CBr2Se4 (Pna21): theory against experiment

Volume
- calculated, PET-OMat-S+D3(BJ) (machine-learned potential): 26.48 Å³/atom
- calculated, r2SCAN+rVV10: 26.6 Å³/atom
- calculated, r2SCAN+D3(BJ): 26.95 Å³/atom
- calculated, HSE06+D3: 28.82 Å³/atom
- calculated, rVV10: 26.98 Å³/atom
- lab: 26.82 Å³/atom (diffraction)